trigonal SeTeZr in No. 156 by PBE+D3(BJ) -> DOS within ~0.2 eV of E$_{F}$ 0.259 states/eV per atom, ⟨v$_{F}$⟩ 4.218 10⁵ m/s, orientationally averaged unscreened plasma frequency 2.252 eV, intraband plasma frequency ω$_{p}$ (E ∥ ab) 2.679 eV, c-axis Drude plasma frequency 0.930 eV, bulk resistivity × MFP, directional mean 48.01 10⁻¹⁶ Ω m²
cubic NbRu$_{2}$Ti in No. 225 by DFT-PBEsol -> lowest optical-branch frequency at the BZ center (negative for an imaginary mode) 178.5 cm⁻¹
monoclinic niobium(IV) telluride, at 1.5 GPa by optB88-vdW -> total density of states (TDOS) at E$_{F}$ 0.406 states/eV per atom
monoclinic Al$_{2}$As$_{2}$In$_{2}$PSb in No. 6, +2% biaxial strain in the (100) plane, other dimensions held by DFT-HSE06 -> calculated direct gap E$_{g}$,dir 0.867 eV
trigonal strontium cerium oxide in No. 156 by PBEsol+U -> average volume per atom 15.1 Å^3/atom
trigonal Mg$_{2}$O$_{3}$Zn in No. 156, P3m1 order with 17% unlike pairs by DFT-PBEsol -> average volume per atom 11.9 Å^3/atom
In2AlAs3 in P3m1, -3.6% uniaxial strain along [11-20] by optB86b-vdW -> average volume per atom 26.5 Å^3/atom
c-hafnium(IV) oxide by DFT-PBE -> Hill shear modulus 113.0 GPa, isotropic Young's modulus in the Voigt–Reuss–Hill (VRH) scheme 295.0 GPa, relative energy E$_{rel}$ (reference: Pca21 structure) 61.69 meV per atom, Poisson's ratio (Voigt–Reuss–Hill average) 0.305, polycrystalline longitudinal sound velocity 6.132 km/s [expt.: HfO2 (P21/c): shear modulus = 109.2 GPa (powder, sonic resonance at room temperature); HfO2 (monoclinic, P21/c): Young's modulus = 240 GPa (298 K); HfO2 (phase not stated): Poisson's ratio = 0.25 (bulk value)]